Simulation summary

γ-Ni by PET-OMat-S (machine-learned potential) → V/N 10.8 Å3/atom [expt.: volume 10.94 Å³/atom (293 K, diffraction)]
hexagonal LaI3 in No. 176 by revPBE → calculated lowest direct band-gap energy E_dir 2.207 eV
rhombohedral Co2PI in No. 166 by MACE-MPA-0 (machine-learned potential) → bulk elastic modulus 83 GPa
trigonal ordered AlTe0.5Se0.25S0.25 in No. 156, external pressure of 2 GPa by LDA → V/N 24.4 Å3/atom
orthorhombic Na2Si2O5 in No. 37, biaxially strained by +1% in the (001) plane, cell otherwise fixed by r2SCAN → mean nearest-neighbour distance 1.770 Å, shortest bond length from O to its first coordination sphere 1.591 Å, distance from oxygen to the furthest atom in its first coordination sphere 1.649 Å
MgZnO2 in Cm, -1.5% uniaxial strain along [100] by PBE0@PBE → calculated lowest direct band-gap energy E_dir 4.319 eV [expt.: MgZnO2 (alloy, P63mc): band gap 4.5 eV (film)]
Li3Co4O4F3 in I4/mmm, -2% biaxial strain in the (001) plane by PBE → a 2.901 Å, c 30.41 Å, calculated density 4.898 g/cm^3, mean nearest-neighbour distance 2.043 Å, shortest bond length from Co to its first coordination sphere 2.052 Å, distance from cobalt to the furthest atom in its first coordination sphere 2.297 Å
tetragonal SnCdSe2 in No. 123 by PBEsol+D3(BJ) → density of electronic states g(E) within roughly 0.2 eV on either side of the Fermi level 0.197 states/eV per atom, average Fermi velocity 7.455 10⁵ m/s
alpha-MnTe in P63/mmc, -4.5% uniaxial strain along [0001], other dimensions held by PBE → calculated energy band gap 0.00 eV [expt.: unstrained MnTe (P63/mmc): band gap 1.27 eV]
orthorhombic Li2BaSi4 in No. 46 by PBE → calculated density 2.688 g/cm^3, mean nearest-neighbour distance 2.620 Å, a 9.129 Å, b-axis lattice constant 17.11 Å, c 8.337 Å, mean first-shell distance at the Li site 3.144 Å
rhombohedral Pb2F3Cl in No. 160 by r2SCAN (remark: doubtful) → hole eff. mass (directional harmonic avg.) 3.878 m_e
trigonal Mg6S5Se in No. 156, biaxially strained by -2% in the (10-10) plane by PBEsol → c 19.25 Å, calculated density 2.350 g/cm^3, mean nearest-neighbour distance 2.437 Å, shortest bond length from Se to its first coordination sphere 2.509 Å, distance from selenium to the furthest atom in its first coordination sphere 2.553 Å, lattice strain Δd/d_0 of the (10-10) planes 2.179 %